Simulation summary

W$_2$VGe$_2$Si$_4$ (#12) by r2SCAN → theoretical band gap 0.0 eV
cubic BaTiO$_3$ (#221), ε$_{biax}$ = +1% in the (001) plane by PBE → theoretical band gap 1.6 eV; vs lab value: unstrained BaTiO3 (Pm-3m): band gap = 3.41 eV (thermal gap from high-temperature equilibrium conductivity (above 600 C), conductivity minimum vs PO2)
beta-GaS (#194), ε$_{biax}$ = -1.5% in the (0001) plane by GW (G0W0@PBE) → theoretical band gap 2.5 eV; vs lab value: unstrained GaS (layered hexagonal, P63/mmc): band gap = 2.52 eV (photoconductivity spectroscopy)
α-Rh$_2$O$_3$, +3% biaxial (0001) strain at constant perpendicular cell length by HSE06 → theoretical band gap 2.3 eV; vs lab value: unstrained Rh2O3 (I, R-3c): band gap = 1.4 eV
B4N3P (P3m1) by PBE+D3(BJ) → theoretical band gap 0.0 eV
ordered In$_{0.5}$Ga$_{0.5}$Se, isolated sheet by PBEsol → theoretical band gap 1.6 eV
berthierite (FeSb$_2$S$_4$), at p = 2 GPa by LDA (remark: doubtful: the gap is so narrow that the bands may be crossed or inverted) → theoretical band gap 0.1 eV
Sn5ZnO6 (P-3m1) by HSE03 → theoretical band gap 0.0 eV
ZrHfSi2 (Pmmm) by LAK → theoretical band gap 0.0 eV
Cs$_2$TiF$_6$ (#164) by GLLB-SC → theoretical band gap 8.1 eV
SnSi2O6 (C2) by PBE0@PBE → theoretical band gap 6.0 eV
ordered Ga$_{0.5}$Al$_{1.5}$O$_3$ (#148), ordered, space group R-3, 12% unlike pairs by HSE06@PBE → theoretical band gap 6.3 eV; vs lab value: Ga0.5Al1.5O3 (alloy, R-3c): band gap = 7.88 eV (film, XPS energy-loss onset)